When NaSnN (P63mc) is measured, the volume is 17.44 Å³/atom (220 K, diffraction). NaSnN (P63mc, no. 186) was studied in rev-vdW-DF2, where its average volume per atom equals 17.6 Å3/atom.

Li6BeO4 (P42/nmc, no. 137) (temperature: 300, bands: hse06, carriers: holes, doping: 19) was studied in strained cells' levels (r²SCAN, without spin-orbit coupling), where its DP constant for holes equals 2.4 eV.